Crystal  Symmetry  System  Functional  Result  experimental value
trigonal ordered Mg0.25Zn0.75O  P3m1  -  r²SCAN  calculated direct gap E_g,dir 1.669 eV  Mg0.25Zn0.75O (alloy, P63mc): band gap = 3.83 eV (film, optical absorption)
rock-salt cadmium monoxide  -  biaxial ε_∥ = -0.75%, (110) plane  HSE06  calculated direct gap E_g,dir 2.263 eV; energy relative to the unstrained structure 1.007 meV/atom; mean in-plane stress σ_∥ (positive = tensile) -1.655 GPa  unstrained CdO (Fm-3m): smallest direct gap = 2.3 eV (approximate)
Cu2ZnCdV2O8  C2/m  +4.5% biaxial strain in the (001) plane, other dimensions held  vdW-DF3-opt2  calculated direct gap E_g,dir 1.218 eV  -
tetragonal Cu2CdO4  I41/amd  -  B3LYP+SOC  calculated direct gap E_g,dir 2.951 eV  -
monoclinic Rb2HfCl2I4  C2/m  -0.5% strain applied along the [100] axis  mBEEF  calculated direct gap E_g,dir 2.844 eV  -
monoclinic Rb2BaSn2Te4  C2/m  lattice fixed to that of Cs2BaSn2Te4  LDA  calculated direct gap E_g,dir 0.658 eV  -
rhombohedral ordered Sr0.5Ca0.5O  R-3m  biaxial ε_∥ = -1.5%, (11-20) plane  LAK  calculated direct gap E_g,dir 4.168 eV  -
cubic ordered Sr0.25Ca0.75O  Pm-3m  biaxial ε_∥ = +2%, (001) plane  GGA-PBEsol  calculated direct gap E_g,dir 3.077 eV  -
orthorhombic LaAuSe2  Pnnm  biaxial ε_∥ = -4.5%, (010) plane  LDA  calculated direct gap E_g,dir 1.310 eV  -
Y2Ge2O7  C2/m  +2% biaxial strain in the (001) plane, other dimensions held  GLLB-SC  calculated direct gap E_g,dir 7.091 eV  -
tetragonal ordered Sc0.5Al0.5N  P-4m2  biaxial ε_∥ = -1%, (001) plane  GW (G₀W₀@HSE06)  calculated direct gap E_g,dir 4.728 eV  -
alpha-tellurium(IV) oxide  P41212  +1.2% strain applied along the [100] axis  HSE06  calculated direct gap E_g,dir 4.226 eV  unstrained TeO2 (alpha-TeO2 (paratellurite), P41212): smallest direct gap = 3.79 eV (powder, diffuse reflectance spectroscopy)